DFT results

Q: What does PBE give for AlScBi2O6 [#123]?
A: The electron effective mass is 0.18 m0.

Task: estimate the HSE03 result for Mg2Cd4S5Te [#156].
Answer: calculated VBM–CBM gap 1.0 eV

Task: estimate the PBEsol result for TiHgAg2O4 [#164].
Answer: density of states N(E) averaged over approximately EF ± 0.2 eV 0.944 states/eV per atom

Q: What does SevenNet-l3i5 (machine-learned potential) give for ordered PbS0.8Te0.2 [#87]?
A: The ΔEf is -0.5 eV/atom.

Task: estimate the GW (G0W0@PBE) result for ordered InGa0.5Al0.5O3 [#187] (biaxially strained by -3% in the (0001) plane).
Answer: calculated VBM–CBM gap 3.4 eV

Measurements on unstrained ZnS (F-43m) find a highest zone-centre phonon of 278 cm⁻¹ (at 16 K, by Raman scattering).
Q: What does PBE give for zinc-blende ZnS [#216] (uniaxial [110] strain of -2.4%, laterally clamped) (remark: without LO-TO splitting)?
A: The highest optical phonon frequency at Γ is 274 cm-1.

As measured, unstrained Ni2LaP2 (I4/mmm) has a volume of 15.47 Å³/atom (diffraction).
Q: What does PET-MAD-S 1.6 (machine-learned potential) give for Ni2LaP2 [#139] (uniaxial strain ε = -1% along [110]) (remark: doubtful: it relaxed to a cell whose proportions differ from the given one's by over 8%)?
A: The atomic volume is 16 Å^3/atom.

Task: estimate the LDA result for orthorhombic perovskite barium titanate (biaxially strained by +1.5% in the (010) plane) (remark: doubtful).
Answer: hole eff. mass (directional harmonic avg.) 1.176 m0

As measured, GaP (F-43m) has a volume of 20.24 Å³/atom (diffraction).
Task: estimate the revPBE result for zinc-blende GaP [F-43m].
Answer: atomic volume 21 Å^3/atom

Q: What does PBE give for ordered ScIn0.5Al0.5O3 [#146] (biaxially strained by -2% in the (0001) plane)?
A: The out-of-plane strain normal to (0001) is 1.684 %.

Task: estimate the PBE result for zinc-blende AlAs [F-43m] (at 3 GPa).
Answer: hole eff. mass (directional harmonic avg.) 0.252 m0

When InGaZnO4 (R-3m) is measured, the band gap is 3.5 eV (single crystal).
Q: What does RPBE give for InGaZnO4 [R3m]?
A: The calculated lowest direct band-gap energy E_dir is 1.531 eV.

Q: What does PBEsol give for Co4NiSi10 [I4/mmm] (-1% biaxial strain in the (110) plane)?
A: The E_strained − E_unstrained is 1.695 meV per atom and the direction-averaged in-plane stress σip (positive for tension) is -2.194 GPa.

Q: What does rev-vdW-DF2 give for Pt3PdGe2Si2 [#6]?
A: The density of states N(E) averaged over approximately EF ± 0.2 eV is 0.259 states/eV per atom.

Q: What does PBE give for Ga2B2N3Sb [#38]?
A: The density is 2.949 g/cm3, the average distance from each atom to its closest neighbor is 1.669 Å, the length of lattice vector a is 2.820 Å, the unit-cell edge length b is 7.560 Å, the cell parameter along the c axis is 17.16 Å and the mean distance d_avg of the 2 nearest atoms from the Ga site is 1.883 Å.

Task: estimate the WC result for Mg7Hf [Fm-3m].
Answer: density of states N(E) averaged over approximately EF ± 0.2 eV 0.899 states/eV per atom